## Sn6S5Se (P-3m1)
GGA-PBEsol results
formation enthalpy: -0.46 eV/atom

## In3AlGa4As8 (R3m)
MACE-MPA-0 (machine-learned potential) results
formation enthalpy: -0.30 eV/atom

## V3S4Se2 (P-3m1)
LDA results
remark: doubtful: it includes the strain energy of another functional's geometry
formation enthalpy: -0.88 eV/atom

## InGa3Sb3As (Cm)
LDA results
formation enthalpy: -0.16 eV/atom

## VFeMg2O6 (P4/mmm)
GGA-PBE results
remark: doubtful: it includes the strain energy of another functional's geometry
formation enthalpy: -1.82 eV/atom

## TlKTeCl6 (P4/nmm)
LDA results
formation enthalpy: -1.19 eV/atom

## TiSi2O6 (C2)
GGA-PBE results
formation enthalpy: -2.82 eV/atom

## HgPbS2 (R3m)
revPBE+D3(BJ) results
remark: doubtful: it includes the strain energy of another functional's geometry
formation enthalpy: -0.39 eV/atom

## Nb2ZrN3 (C2/m)
WC results
remark: doubtful: it includes the strain energy of another functional's geometry
formation enthalpy: -1.44 eV/atom

## calcium digermanide (P-3m1)
r²SCAN results
formation enthalpy: -0.53 eV/atom

## MoW3Si8 (P2/m)
LDA results
remark: doubtful: it includes the strain energy of another functional's geometry
formation enthalpy: -0.50 eV/atom

## CsSe2O6 (Fd-3m)
r²SCAN results
formation enthalpy: -0.73 eV/atom

## ZnSiS3 (R3c)
PBE+D3 results
remark: doubtful: it includes the strain energy of another functional's geometry
formation enthalpy: -0.59 eV/atom

## D023 hafnium trialuminide
optB86b-vdW results
formation enthalpy: -0.41 eV/atom
experiment: formation enthalpy = -148 kJ/mol, or -0.384 eV per atom (give or take 0.021, at 300 K, by direct drop calorimetry)

## Mo2TaS3Se3 (P3m1)
LAK results
remark: doubtful: it includes the strain energy of another functional's geometry
formation enthalpy: -0.82 eV/atom

## AgIn4 (I4/mmm)
r²SCAN+rVV10 results
remark: doubtful: it includes the strain energy of another functional's geometry
formation enthalpy: 0.01 eV/atom

## HgMgS2 (R3m)
GGA-PBE results
remark: doubtful: it includes the strain energy of another functional's geometry
formation enthalpy: -0.75 eV/atom

## silver phosphide (Pmm2)
rSCAN results
remark: doubtful: it includes the strain energy of another functional's geometry
formation enthalpy: 0.24 eV/atom

## NbBiCa2O6 (I4/m)
GGA-PBE results
remark: doubtful: it includes the strain energy of another functional's geometry
formation enthalpy: -2.34 eV/atom

## Sn4Au2NiPd (P-3m1)
r²SCAN results
remark: doubtful: it includes the strain energy of another functional's geometry
formation enthalpy: -0.28 eV/atom

## SiGe5 (P21)
WC results
remark: doubtful: it includes the strain energy of another functional's geometry
formation enthalpy: 0.12 eV/atom

## SnHgAu6 (R-3m)
GGA-PBEsol results
formation enthalpy: 0.01 eV/atom

## AlB5Sb6 (P-6m2)
PBE+D3(BJ) results
formation enthalpy: 0.99 eV/atom

## SnTaSe4, two-dimensional (2D) nanosheet
LDA results
formation enthalpy: -0.47 eV/atom

## SnGe3O8 (C2/m)
MACE-MPA-0 (machine-learned potential) results
formation enthalpy: -1.76 eV/atom

## Pb2SnHfO6 (P4/mmm)
GGA-PBE results
formation enthalpy: -1.97 eV/atom

## Cs4PCl (P-6m2)
GGA-PBE results
formation enthalpy: -0.69 eV/atom

## Ti2SnSr3O9 (P4/mmm)
LAK results
remark: doubtful: it includes the strain energy of another functional's geometry
formation enthalpy: -3.18 eV/atom

## Ta2LiKO6 (Pmm2)
SevenNet-0 (machine-learned potential) results
formation enthalpy: -2.69 eV/atom

## NiCo4Si10 (I4/m)
GGA-PBEsol results
formation enthalpy: -0.56 eV/atom

## GaY3N4 (R-3m)
GGA-PBE results
formation enthalpy: -1.20 eV/atom

## Ta2HfNbCo6Ga2 (P3m1)
GGA-PBE results
formation enthalpy: -0.30 eV/atom